ordered Cd0.2Zn0.8Te in I-4m2, (100) surface, 8.9 Å thick / PBEsol / electron affinity (EA) 3.71 eV
InAlPAs in P3m1, (11-20) surface, 4.1 Å thick / WC / electron affinity (EA) 3.66 eV
MnReS4 in P-1, sheet, 1 layer / PBE+D3(BJ) / electron affinity (EA) 4.75 eV
scandium orthoaluminate (ScAlO3) in R3c, (11-20) surface, 10.1 Å thick / PBE / electron affinity (EA) 2.87 eV
MgCdTe2 in P3m1, (11-20) surface, 4.6 Å film / WC / electron affinity (EA) 2.83 eV
greenockite (cadmium monosulfide), (11-20) surface, 8.3 Å thick / PBEsol / electron affinity (EA) 4.28 eV; vs observed: CdS (P63mc): electron affinity = 4.8 eV (single crystal, photoemission)
SnGeBi4Te8 in C2/m, 2D form, layer number N = 1 / vdW-DF-C09 / electron affinity (EA) 4.33 eV
ordered In0.5Ga0.5Se in R3m, 2D form, 2L / PBE+D3 (remark: doubtful) / electron affinity (EA) 4.38 eV
Al3PN2 in Cmc21, (110) surface, 15.1 Å thick / LDA / electron affinity (EA) 3.62 eV
rhombohedral lanthanum oxide fluoride, (11-20) surface, 4.0 Å thick / PBE / electron affinity (EA) 1.30 eV
SnSSe in Cm, sheet, 2 layers / PBE+D3(BJ) (remark: doubtful) / electron affinity (EA) 5.33 eV
rhombohedral germanium(II) selenide, (11-20) surface, 7.8 Å thick / PBE / electron affinity (EA) 3.96 eV; vs observed: GeSe (Pnma): electron affinity = 4.27 eV (ionisation energy less the band gap)